Computed values

[HSE] LaTiSbO6 in P312: calculated band gap = 4.4 eV
[GGA-PBE] InGaO3 in C2/m: calculated band gap = 1.4 eV [measured: band gap = 3.3 eV (β-Ga2O3 type, approximate)]
[r²SCAN] GaAlN2 in Pm: calculated band gap = 3.0 eV
[HSEsol] InGaSbAs in P3m1: calculated band gap = 0.0 eV
[HSE06@PBE] willemite-II Si3N4, +1.2% [111] uniaxial strain: calculated band gap = 5.5 eV [measured: unstrained Si3N4 (amorphous): band gap = 5.0 eV (approximate value)]
[HSE] InAlO3 in R32: calculated band gap = 4.2 eV
[GGA-PBEsol] cubic SrSi2: calculated band gap = 0.0 eV [measured: band gap = 0.04 eV (SrSi2 type, thermal gap from carrier density at 180-300 K, Hall carrier density)]
[PBE+D3(BJ)] WSeS in P-3m1, -1.2% uniaxial strain along [1-100]: calculated band gap = 0.9 eV [measured: WSeS (P3m1): optical gap = 1.84 eV (film, 1 layer, photoluminescence band centre)]
[GGA-PBE] AgNiO2 in Cmcm: calculated band gap = 0.0 eV
[PBE+D3(BJ)] LiGaS2 in P21, +3.6% [100] uniaxial strain: calculated band gap = 2.2 eV [measured: unstrained LiGaS2 (orthorhombic Pna21): band gap = 4.15 eV (single crystal, optical absorption)]
[r²SCAN] Sr2SnTiO6 in Pmm2: calculated band gap = 2.6 eV
[PBE0] Ge3Si11 in R3m, +1% uniaxial strain along [0001], other dimensions held: calculated band gap = 1.6 eV
[PW91] Ta2S5 in Cmmm: calculated band gap = 0.0 eV
[GGA-PBEsol] Ta3Ir2Co6Al in Cm, under 3 GPa pressure: calculated band gap = 0.0 eV
[PBE+D2] Mg2Zn5O7 in R3m: calculated band gap = 1.1 eV
[vdW-DF-cx] MgZnO2 in Pm, under biaxial strain of -1% in the (010) plane: calculated band gap = 1.8 eV [measured: Mg0.5Zn0.5O (alloy): band gap = 4.5 eV (film)]
[HSE06@PBE] HfZr3O8 in P-4m2: calculated band gap = 6.2 eV
[DFT-LDA] ZrTiMo2Si4 in Pmm2, +1% [001] uniaxial strain: calculated band gap = 0.0 eV
[HSE] brucite (MgH2O2): calculated band gap = 6.4 eV
[GGA-PBE] AuHgPbP2 in Cm, -3.6% uniaxial strain along [001], other dimensions held: calculated band gap = 0.0 eV
[HSE03] Ti4Cr3N7 in C2/m: calculated band gap = 0.0 eV
[GGA-PBE] YReOs2Si2 in Cmmm, under 1.5 GPa pressure: calculated band gap = 0.0 eV
[HSE06@PBE] orthorhombic MgGeN2 in Pna21: calculated band gap = 4.1 eV [measured: MgGeN2 (Pna21): band gap = 4.28 eV (film, optical transmittance)]
[WC] BaCaTi2O6 in Fm-3m, under biaxial strain of +2.4% in the (001) plane: calculated band gap = 1.6 eV
[r²SCAN] InAgO in Cmme, under 15 GPa pressure: calculated band gap = 0.0 eV
[r²SCAN] Li6CSe in P-6m2, same cell size and shape as Li6CS: calculated band gap = 0.0 eV
[GW (G₀W₀@PBE)] TiGeO4 in Cmmm: calculated band gap = 2.9 eV
[HSE] Ba2GaTaO6 in P4/mmm: calculated band gap = 2.6 eV
[PBE0@PBE] Sn2SiGeO8 in Pmmm, under biaxial strain of +2% in the (001) plane: calculated band gap = 3.3 eV
[r²SCAN] ScPb2VO6 in P4/mmm: calculated band gap = 0.0 eV
[PBE0@PBE] Mg3N2O8 in P21/c, +2% [001] uniaxial strain: calculated band gap = 7.9 eV
[DFT-LDA] TiReS2Se2 in P3m1, same cell size and shape as SnReS2Se2: calculated band gap = 0.0 eV